First-principles data

DFT-r2SCAN run on Hf2ZrSe3Te3 (space group P3m1) finished: electronic DOS in a window of about ±0.2 eV centered on the Fermi energy = 0.161 states/eV per atom
DFT-r2SCAN run on L21 TaCo2Al, +1% biaxial strain parallel to (001) finished: electronic DOS in a window of about ±0.2 eV centered on the Fermi energy = 0.204 states/eV per atom, mean Fermi velocity ⟨v_F⟩ = 4.821 10⁵ m/s, spin polarization P close to the Fermi level = 100 %, maximum local spin moment = 1.173 Bohr magnetons, energy relative to the unstrained structure = 2.763 meV per atom, direction-averaged in-plane stress σ_ip (positive for tension) = 3.447 GPa [experiment: unstrained TaCo2Al (Fm-3m): ordered moment = 0.75 μB (for Co)]